Calculated properties

rosiaite-type calcium metaantimonate by DFT-PBE => atomic volume 13.9 Å³/atom; vs lab value: volume = 13.27 Å³/atom (294 K, diffraction)
Au3Ho (space group Pmmn) by DFT (r2SCAN) => atomic volume 19.6 Å³/atom
Sc2ZnO4 spinel by DFT (r2SCAN) => atomic volume 11.9 Å³/atom
Ni2CaGe2 (space group I4/mmm) by DFT (r2SCAN) => atomic volume 16.4 Å³/atom
CrNiBa2O6 (space group Fm-3m) by r2SCAN+U => atomic volume 12.3 Å³/atom
FeVO4H2 (space group P21) by r2SCAN+rVV10 => atomic volume 9.0 Å³/atom
ordered BaHf0.5Zr0.5O3 (space group Fm-3m) by DFT-PBE => atomic volume 15.0 Å³/atom
ordered Ba0.5Sr0.5PSe3 (space group P21) by r2SCAN+rVV10 => atomic volume 27.7 Å³/atom
ZnCu2SrO4 (space group P4/mmm) by hybrid DFT (HSE06) => atomic volume 13.6 Å³/atom
InNaCs2H6 (space group Fm-3m) by DFT (r2SCAN) => atomic volume 17.4 Å³/atom
Na2H2S3O10F2 (space group C2) by r2SCAN+rVV10 => atomic volume 14.3 Å³/atom
BiGeTaO6 (space group P312) by r2SCAN+rVV10 => atomic volume 12.6 Å³/atom